According to PBE+D3(BJ), In2TeSe (Cm) (-2.4% uniaxial strain along [100], other dimensions held) has an orientationally averaged effective hole mass (harmonic average) of 0.124 m_e, an elastic strain energy of 3.422 meV/atom and a σ<sub>uniaxial</sub> (tensile > 0) of -1.415 GPa.
According to r²SCAN+rVV10, VWS4 (Cm) (on the lattice of NbWS4) has a computed bandgap energy of 0.00 eV.
According to PET-OMAD-S (machine-learned potential), PbSi<sub>4</sub>C<sub>5</sub> (P3m1) (remark: without LO-TO splitting) has an ω<sub>max</sub>(Γ) of 902 cm^-1.
At the DFT-PBE level, PtIrMoW (Pmm2) (-1% uniaxial strain along [001]) shows a mean atomic volume of 15.2 Å3/atom.
According to DFT-PBE, ZrW<sub>2</sub>TiSi<sub>4</sub> (Pmm2) (on the lattice of TiW2TaSi4) has a density of states within about 0.2 eV of the Fermi energy of 0.503 states/eV per atom.
According to rev-vdW-DF2, In<sub>3</sub>Ge<sub>2</sub> (R-3m) has a density of states within about 0.2 eV of the Fermi energy of 0.488 states/eV per atom.
According to DFT-PBE, Cu<sub>2</sub>CdMg<sub>3</sub>Te<sub>6</sub> (Pm) has an E<sub>f</sub> of -0.45 eV per atom.
According to rev-vdW-DF2, PtScSb (F-43m) (on the lattice of ScNiSb) has a stiffness matrix element C44 of 79.63 GPa, a Voigt-Reuss-Hill Poisson ratio ν<sub>VRH</sub> of 0.352, a polycrystalline longitudinal sound velocity of 5.355 km s⁻¹, a transverse sound velocity v<sub>t</sub> of the polycrystalline aggregate of 2.562 km s⁻¹ and a Debye temperature from elastic wave velocities of 323.0 K.
According to PET-OMat-S+D3(BJ) (machine-learned potential), zincblende MgO (on the lattice of ZnO) has a VRH shear modulus G of 52.29 GPa, an E<sub>VRH</sub> of 136.0 GPa, a stiffness matrix element C11 of 149.7 GPa, a stiffness matrix element C12 of 95.42 GPa and a stiffness matrix element C44 of 80.95 GPa. When unstrained MgO (Fm-3m) is measured, the Young's modulus is 300 GPa (298 K). When unstrained MgO (rock salt, Fm-3m) is measured, the shear modulus is 130 GPa (293 K).
At the PET-OMat-S (machine-learned potential) level, NbCrN<sub>2</sub> (Imma) shows a transverse sound velocity v<sub>t</sub> of the polycrystalline aggregate of 3.555 km s⁻¹ and a Debye temperature from elastic wave velocities of 552.1 K.
According to GFN1-xTB (tight binding), Pb4 S1 Se1 Te2 (Pmm2, no. 25) (under biaxial strain of -1.6% in the (001) plane) has an elastic strain energy of 6.341 meV/atom and a mean in-plane stress σ<sub>∥</sub> (positive = tensile) of -2.302 GPa.
According to DFT (LDA), ZrCl<sub>4</sub> (P2/c) (remark: doubtful) has an orientationally averaged effective hole mass (harmonic average) of 1.727 m_e.
At the PET-OMat-S (machine-learned potential) level, D019 SnV<sub>3</sub> (P6<sub>3</sub>/mmc) shows a mean atomic volume of 15.7 Å3/atom. Measurements on it find a volume of 15.99 Å³/atom (diffraction).
According to MACE-MPA-0+D3(BJ) (machine-learned potential), orthorhombic Sb<sub>2</sub>Se<sub>3</sub> (+3% biaxial strain in the (100) plane) has an elastic strain energy of 8.624 meV/atom and a mean in-plane stress σ<sub>∥</sub> (positive = tensile) of 1.627 GPa.
At the DFT-PBEsol level, Rh<sub>3</sub>YC (Pm-3m) (+3% uniaxial strain along [111], other dimensions held) shows a min. optical phonon freq. at Γ (imag. as negative) of 94.07 cm^-1.
According to WC, LuMg (Pm-3m) (on the lattice of MgLa) has a density of states within about 0.2 eV of the Fermi energy of 1.129 states/eV per atom and an average band velocity magnitude at E<sub>F</sub> of 4.120 10⁵ m/s.
At the DFT (r2SCAN) level, LiSbCrO<sub>4</sub> (P4<sub>3</sub>22) shows a max. atomic spin moment m<sub>s</sub> of 3.660 μB.
According to MACE-MPA-0 (machine-learned potential), In<sub>2</sub>Tl (P6/mmm) (on the lattice of TlBi2) (remark: without LO-TO splitting) has an ω<sub>max</sub>(Γ) of 68 cm^-1.
At the DFT (LDA) level, Mg2CdZn5O8 (Cm) (-0.5% biaxial strain in the (001) plane) shows a computed bandgap energy of 0.98 eV.
At the PBE+D3(BJ) level, Ca<sub>4</sub>PSbO (I4mm) (-0.8% biaxial strain in the (001) plane) shows an electron effective mass of 0.22 m_e.
According to DFT-PBE, AlMn<sub>2</sub>As<sub>3</sub> (P-6m2) (at 3 GPa) has a computed bandgap energy of 0.00 eV.
At the DFT (LDA) level, CoS<sub>2</sub> (Pa-3) (no spin) shows a density of states within about 0.4 eV of the Fermi energy of 0.761 states/eV per atom.
At the vdW-DF-C09 level, PbSiAs<sub>2</sub> (R3m) shows an E<sub>f</sub> of 0.14 eV per atom.
According to DFT-PBE, NiPtFe<sub>2</sub> (P2/m) has a lattice parameter a of 4.466 Å, a cell length b of 2.663 Å, a lattice constant c of 4.525 Å, a crystallographic density D<sub>x</sub> of 11.89 g/cc, an avg. NN distance r<sub>NN</sub> of 2.600 Å and a lattice angle β of the conventional cell of 108.4 deg.
At the PET-MAD-S 1.6+D3(BJ) (machine-learned potential) level, Zn<sub>2</sub>PBr (R3m) (+2% biaxial strain in the (0001) plane) shows a min. optical phonon freq. at Γ (imag. as negative) of 57.39 cm^-1.
According to PBE+D3(BJ), Ge3Si3N8 (R3) has an electron effective mass of 0.35 m_e.
At the PBE+D3(BJ) level, Ga<sub>4</sub>In<sub>4</sub>S<sub>3</sub>Se<sub>5</sub> (P3m1) (+6.75% shear strain between [1-100] and [0001]) (remark: doubtful: the cell's symmetry or starting geometry may have kept it from a lower structure) shows an electron effective mass of 0.12 m_e.
At the DFT (r2SCAN) level, NbYO<sub>4</sub> (P-4m2) shows a lattice parameter a of 3.570 Å, a lattice constant c of 5.396 Å, a crystallographic density D<sub>x</sub> of 5.937 g/cc and an avg. NN distance r<sub>NN</sub> of 2.092 Å. When NbYO4 (C2/c) is measured, the density is 5.52 g/cm³.
At the DFT (r2SCAN) level, Ti<sub>2</sub>ZrHfO<sub>8</sub> (Cm) (remark: without LO-TO splitting) shows an ω<sub>max</sub>(Γ) of 862 cm^-1.
At the DFT-PBEsol level, Ca<sub>4</sub>Cl<sub>5</sub>F<sub>3</sub> (P-43m) shows an E<sub>f</sub> of -2.82 eV per atom.
At the DFT-PBEsol level, ordered CdS<sub>0.5</sub>Te<sub>0.5</sub> (R-3m) shows a density of states within about 0.2 eV of the Fermi energy of 0.251 states/eV per atom and an average band velocity magnitude at E<sub>F</sub> of 5.404 10⁵ m/s.
According to DFT (r2SCAN), NbP (I4<sub>1</sub>md) has a VRH shear modulus G of 113.6 GPa, an E<sub>VRH</sub> of 285.5 GPa, a stiffness matrix element C11 of 343.0 GPa, a stiffness matrix element C12 of 152.4 GPa, a stiffness matrix element C13 of 126.6 GPa and a stiffness matrix element C33 of 278.0 GPa. In experiments on it, the C11 is 350 GPa (tetragonal non-centrosymmetric, single crystal, 77 K, ultrasound pulse-echo) and the C33 is 280 GPa (tetragonal, 1.8 K, ultrasound pulse-echo with density).